Computed values

When rutile-type VF$_2$ is calculated with DFT (PBE), the magnetic moment is 1.00 μB/atom.
When a (010)-oriented surface of VWO$_4$ (Cmmm, #65) (6.9 Å thick film) is calculated with WC, the work function is 5.28 eV.
We ran DFT (PBEsol) on Be$_4$Te$_3$Se (P$\bar{4}$3m, #215) and found that its electron effective mass is 0.37 m_e.
When the (010) surface of In2GaAsSb2 (Imm2) (20.2 Å film) is calculated with RPBE, the electron affinity is 4.29 eV.
When Ge substituting for Si (10-fold site) in CoNiSi4 (R-3m) (1 in 16) is calculated with DFT (PBEsol), the substitution energy is 0.75 eV.
When a neutral Lu-on-La antisite (site 2 of 2) in Lu$_2$Y$_2$La$_2$O$_9$ (P3m1, #156) (periodic cell with 45 atoms) is calculated with HSE06@PBE, the calculated widest gap near the Fermi level is 5.615 eV and the calculated gap between filled and empty levels is 5.615 eV.
We ran DFT-LDA on NbTaAsP (Cm, #8) and found that its volume is 16.0 Å³/atom.
When a (001)-oriented surface of B1 ScN (6.7 Å thick film) is calculated with DFT (PBEsol) (remark: doubtful: the gap is so narrow that the bands may be crossed or inverted), the calculated smallest direct gap is 0.068 eV. Experimentally, bulk ScN (rock-salt, Fm-3m) has a smallest direct gap of 2.1 eV.
When a (11$\bar{2}$0)-oriented surface of MgHgSeTe (R3m, #160) (13.5 Å thick film) is calculated with PBE0@PBE, the electron affinity is 3.81 eV.
When AlTlF$_4$ (I4/mcm, #140) is calculated with DFT (PBE), the lattice constant a is 5.189 Å and the lattice constant c is 12.99 Å. In experiments on it, a = 5.142, c = 12.807 Å (diffraction).
When a (100)-oriented surface of GeSiO$_4$ (P2$_1$, #4) (4.3 Å thick film) is calculated with r2SCAN meta-GGA, the surface energy is 0.57 J/m2.
When B replacing C (next to 3 C and 1 Si) in SiC$_7$ (P$\bar{4}$3m, #215) (1 out of 28) is calculated with DFT (PBE), the lattice constant a is 3.820 Å, the mean distance from the doped site to its 4 nearest neighbours is 1.710 Å and the change in volume per atom is 0.777 %.